DFT results

| crystal | space group | case | functional | result | lab value |
|---|---|---|---|---|---|
| Li<sub>4</sub>(BH<sub>4</sub>)(NH<sub>2</sub>)<sub>3</sub> | I2<sub>1</sub>3 | - | DFT (r2SCAN) | shear modulus 12 GPa; Young's modulus 32 GPa | - |
| Nb<sub>2</sub>VRe | P4/mmm | nonmagnetic calculation | DFT (r2SCAN) | density 11.03 g/cm³; cohesive energy 6.42 eV/atom; states at Fermi level 0.837 per eV per atom | - |
| Al<sub>3</sub>VO<sub>6</sub> | P2/c | (0 1 1)-oriented surface | r2SCAN+U | surface energy 1.76 J/m² | - |
| In(OH)2F | P21 | - | HSE06+D3 | calculated least direct gap 4.46 eV; calculated band gap with spin-orbit coupling 4.46 eV; density 4.62 g/cm³; energy above competing phases 77 meV/atom | - |
| Lu<sub>3</sub>O<sub>3</sub>(OH)Se | R-3m | - | optB86b-vdW | volume 13.9 Å³ per atom | - |
| Cu<sub>2</sub>MgSn<sub>3</sub>S<sub>8</sub> | R-3m | - | r2SCAN+rVV10 | density 4.52 g/cm³; energy above competing phases -24 meV/atom; cohesive energy 3.90 eV/atom | Cu2MgSn3S8 (cubic, Fd-3m): density = 4.49 g/cm³ (powder, calculated from lattice parameters, X-ray) |
| SrGeSi5N8 | Cm | B on Si's site | r2SCAN, against HSE06's band edges | defect's donor level, below the conduction-band bottom 3.48 eV; defect's acceptor level, above the valence-band top 1.54 eV; defect's deepest level, from the nearer band edge 1.54 eV | - |
| ordered Mg<sub>0.5</sub>Hg<sub>0.5</sub>Te | I-42d | - | r2SCAN+rVV10 | density 5.86 g/cm³; energy above competing phases 15 meV/atom; cohesive energy 2.47 eV/atom | - |
| KNaTl<sub>2</sub>V<sub>2</sub>O<sub>7</sub> | P3 | - | DFT (r2SCAN) | density 5.26 g/cm³; cohesive energy 4.86 eV/atom | - |
| KCu<sub>6</sub>O<sub>8</sub> | C2/m | - | r2SCAN+U+rVV10 | largest atomic moment 0.64 μB; magnetisation 0.00 T; lead of parallel spins over the best other order -10 meV per magnetic atom | - |
| Ba<sub>3</sub>BiO<sub>5</sub> | P2<sub>1</sub>/c | neutral Ba vacancy (VBa) | r2SCAN+rVV10 | change of the net moment by a vacancy 0.00 μB | - |
| NiGe | P213 | - | DFT (r2SCAN) | volume 12.7 Å³ per atom | NiGe (Pnma): volume = 13.40 Å³/atom (diffraction) |
| Ni<sub>20</sub>Sn<sub>3</sub>B<sub>6</sub> | Fm-3m | (1 0 0)-oriented surface, nonmagnetic calculation | DFT (r2SCAN) | work function 4.72 eV | - |
| Ba<sub>2</sub>As | R-3m | - | r2SCAN+rVV10 | density 3.84 g/cm³; cohesive energy 3.59 eV/atom; states at Fermi level 0.259 per eV per atom | - |
| LaAg<sub>2</sub>Cd<sub>8</sub>In | I4<sub>1</sub>/amd | - | DFT (r2SCAN) | density 8.65 g/cm³; energy above competing phases 10 meV/atom; cohesive energy 1.93 eV/atom; states at Fermi level 0.20 per eV per atom | - |
| K<sub>2</sub>BiInS<sub>4</sub> | P2/c | - | r2SCAN+rVV10 | energy of formation -1.04 eV per atom | - |